Simulation summary

According to DFT-PBE, the (001) surface of diamond cubic Si in Fd-3m (8.2 Å film, hydrogen-capped) has a CBM depth below vacuum of 3.66 eV.
At the revPBE level, the (110) facet of rock-salt CaTe (15.6-Å-thick slab) shows a CBM depth below vacuum of 2.79 eV. Experiment gives CaTe (Fm-3m) an electron affinity of 3.53 eV (temperature dependence of conductivity and thermionic emission).
According to DFT-PBEsol, a thin film exposing the (100) face of SnO$_{2}$ (thickness ≈ 7 Å) has a CBM depth below vacuum of 6.39 eV.
At the r2SCAN+D3(BJ)-ATM level, the (11-20) facet of PtKCsCl$_{3}$Br$_{3}$ in R3m (11.2-Å-thick slab) shows a CBM depth below vacuum of 5.03 eV.
According to revPBE+D3(BJ), the (11-20) surface of GaAlO3 in R-3 (9.9 Å film) has a CBM depth below vacuum of 4.73 eV.
According to DFT-PBE, the (11-20) facet of Si$_{2}$CGe in P3m1 (3.4-Å-thick slab) has a CBM depth below vacuum of 4.20 eV.
According to DFT-r2SCAN, a 2D slab of TiSSe in R3m (3L) (remark: doubtful: the smearing may have much effect on the result) has a CBM depth below vacuum of 5.99 eV.
According to HSE06@PBE, the (110) facet of fluorite-type SrCl$_{2}$ (17.1-Å-thick slab) has a CBM depth below vacuum of 1.29 eV.
According to DFT-PBE, the (110) surface of Pb2MgSeTe2 in I4mm (6.3 Å film) has a CBM depth below vacuum of 3.92 eV.
At the DFT-PBEsol level, the (100) facet of BaSeS$_{3}$ in P2$_{1}$/m (5.4-Å-thick slab) shows a CBM depth below vacuum of 3.61 eV.
At the SCAN level, a 2D slab of SnC shows a CBM depth below vacuum of 3.46 eV.
At the DFT-PBEsol level, a 2D slab of SnCdCl$_{4}$ shows a CBM depth below vacuum of 3.90 eV.